When a (10-10) film of GaSb (about 11 Å thick, with As for the outermost Sb) is calculated with HSE06@PBE, the computed minimum direct band gap is 1.105 eV.
When L10 CoPt [P4/mmm] is calculated with GGA-PBEsol, the density of electronic states g(E) within roughly 0.2 eV on either side of the Fermi level is 1.106 states/eV per atom, the Fermi-surface average of vF is 3.873 10⁵ m/s, the degree of spin polarisation around EF is -61.74 % and the maximum local spin moment is 1.828 μB. Measurements on it find an ordered moment of 1.7 μB (for Co, on a powder).
We ran revPBE on a t-HfO₂(100) slab (7.2 Å thin film) (remark: doubtful: it includes the strain energy of another functional's geometry) and found that its surface energy per unit area is 0.87 J/m2.
When a B2 FeCo(110) slab [Pm3̄m] (11.9 Å thin film) is calculated with GGA-PBEsol, the net spin moment is 2.22 Bohr magnetons per atom.
We ran GGA-PBE on a NbTiGe₂Si₂(100) slab [C2] (4.3 Å thin film) (remark: doubtful: it includes the strain energy of another functional's geometry) and found that its surface energy per unit area is 1.41 J/m2.
We ran GGA-PBE on zinc blende Sn₀.₅Si₀.₅ and found that its volume per atom is 27.9 Å³ per atom.
We ran PBE+D3(BJ) on Ba₄H₃FCl₄ [I4̄2m] (remark: doubtful: it includes the strain energy of another functional's geometry) and found that its E_form is -2.12 eV/atom.
When AgCo [R3̄m] is calculated with GGA-PBEsol, the density of electronic states g(E) within roughly 0.4 eV on either side of the Fermi level is 1.138 states/eV per atom, the degree of spin polarisation around EF is -72.53 % and the maximum local spin moment is 1.714 μB.
We ran GGA-PBE on Na₂SeO₃ [P321] (remark: doubtful: it includes the strain energy of another functional's geometry) and found that its E_form is -1.40 eV/atom. Experimentally, Na2SeO3 (P21/c) has a formation enthalpy of -958.6 kJ/mol, or -1.656 eV/atom (298 K).
We ran GGA-PBEsol on Sc on the Ti site (next to 4 Mo, 6 Si and 2 Ti) in MoWTi₂Si₄ [Pmm2] (1 out of 8) and found that its unit cell dimension a is 3.062 Å, its lattice constant b is 8.037 Å, its lattice constant c is 4.701 Å, its mean distance between the dopant and its 12 nearest neighbours is 2.793 Å and its relative change in volume per atom is 0.969 %.
We ran GGA-PBEsol on Ge on the Si site (site 2 of 2) in alpha-Si₃N₄ (1 out of 12) and found that its computed largest eigenvalue gap in the neighborhood of the Fermi level is 4.262 eV and its computed energy separation between the highest filled and lowest empty states is 4.262 eV. Measurements on undoped Si3N4 (P31c) find an optical gap of 5.6 eV (powder, diffuse reflectance edge).
When a 2D form of SiGe₅P₆ is calculated with PBEsol+D3, the alloy formation energy referenced to the corresponding GeP and SiP sheets is 1.400 meV/atom.